Calculated properties

Compound  Space group  measured  Method  Average volume per atom [Å^3/atom]
HfTi2O6  C2/m, #12  -  r2SCANh  10.2
TmNiB2  Pnma, #62  -  PBE  11.4
Cs2MnS2  Ibam, #72  volume = 33.54 Å³/atom (diffraction)  r2SCAN  32.9
HfSn2O6  P2, #3  -  r2SCAN  12.1